DFT results

We ran MACE-MPA-0 (machine-learned potential) on TaNbV4 (F-43m) and found that its longitudinal sound speed in the polycrystalline material is 6.123 km/s, its polycrystalline transverse sound velocity is 3.233 km/s and its Debye temperature derived from elastic moduli is 434.7 K. When Mg4PdGa (I422) is calculated with HSE12s+SOC, the mean atomic volume is 19.4 Å^3/atom. When unstrained SSn (Pnma) is measured, the volume is 24.19 Å³/atom (diffraction). We ran PET-OMat-S (machine-learned potential) on alpha-SSn (#62) (+2.4% biaxial strain in the (010) plane) and found that its mean atomic volume is 26.5 Å^3/atom. We ran DFT-LDA on B4CoFe4Ni (#12) and found that its total magnetic moment per atom is 0.72 μB per atom. When MnNb10Re (#139) is calculated with r2SCAN+rVV10, the mean atomic volume is 16.9 Å^3/atom. When Ge2W (#180) is calculated with r²SCAN, the D(E) averaged from about 0.2 eV below to about 0.2 eV above EF is 0.244 states/eV per atom. Experiment gives PbS (rocksalt, Fm-3m) a smallest direct gap of 0.41 eV (300 K). When PbS (#160) is calculated with HSE, the calculated minimum direct band gap is 2.432 eV. We ran HSE on PbCr2O6 (P-31m) and found that its mean atomic volume is 12.5 Å^3/atom. We ran B3LYP on Ag2AsBa2P (#187) and found that its mean atomic volume is 28.6 Å^3/atom. When Cl2PtS2 (#12) is calculated with r2SCAN+D3(BJ), the mean atomic volume is 20.7 Å^3/atom. When In3AlAs4 (Pmm2) is calculated with DFT-LDA, the E_form is -0.29 eV/atom. When AgLi4Y (#216) is calculated with PET-OMat-S (machine-learned potential), the arithmetic mean of the Voigt and Reuss shear moduli is 6.65 GPa, the modulus of elasticity (Hill average) is 18.58 GPa, the C11 is 38.83 GPa, the C12 is 25.29 GPa, the C44 is 6.58 GPa and the VRH Poisson's ratio is 0.396. We ran SOGGA11 on BLiSe2 (#122) and found that its electron effective mass is 0.37 m_0. When Ag2BeSiTe4 (#121) is calculated with GGA-PBEsol (remark: without LO-TO splitting), the top zone-centre optical mode is 454 cm-1. When Ca2SeTe (#187) is calculated with r²SCAN, the εs is 8.8. We ran OFR2 on CGe (#166) (-1.5% biaxial strain in the (10-10) plane) and found that its strain energy is 8.474 meV per atom and its mean biaxial stress (tension positive) is -6.681 GPa. When O8P2SrZr (#147) is calculated with BLYP, the electron effective mass is 0.89 m_0. When CO2 (#136) (at 4 GPa) is calculated with PBEsol+D3, the lowest q = 0 optical phonon frequency ν_opt (minus sign if imaginary) is 143.3 cm-1. When AlAs7BiGa7 (#160) is calculated with PET-MAD-S 1.6+D3(BJ) (machine-learned potential), the C44 is 34.55 GPa, the VRH Poisson's ratio is 0.249, the longitudinal sound speed in the polycrystalline material is 4.514 km/s, the polycrystalline transverse sound velocity is 2.611 km/s and the Debye temperature derived from elastic moduli is 301.3 K. We ran HSE06+D3(BJ) on F6NO2Ru (#65) (at 1.5 GPa) and found that its total magnetic moment per atom is 0.30 μB per atom. When GaInV4 (#12) is calculated with HSE12s+SOC, the D(E) averaged from about 0.2 eV below to about 0.2 eV above EF is 0.447 states/eV per atom. When GaInTi6 (#187) is calculated with r²SCAN (remark: doubtful), the basal-plane resistivity due to electron-phonon scattering at 300 K is 99.14 micro-ohm cm, the e-ph resistivity at 300 K (I ∥ c) is 38.58 micro-ohm cm, the total EPC strength λ is 0.274 and the mean free path of electrons at 300 K is 4.647 nm. In the lab, BeO (P63mc) shows a band gap of 10.6 eV. We ran GGA-PBEsol on wurtzite BeO and found that its calculated band gap is 7.47 eV. When Cs2Li2SnO4 (C2/m) is calculated with SevenNet-l3i5+D3(BJ) (machine-learned potential), the arithmetic mean of the Voigt and Reuss shear moduli is 33.15 GPa, the modulus of elasticity (Hill average) is 85.04 GPa, the VRH Poisson's ratio is 0.282, the longitudinal sound speed in the polycrystalline material is 4.417 km/s, the polycrystalline transverse sound velocity is 2.432 km/s and the Debye temperature derived from elastic moduli is 325.6 K.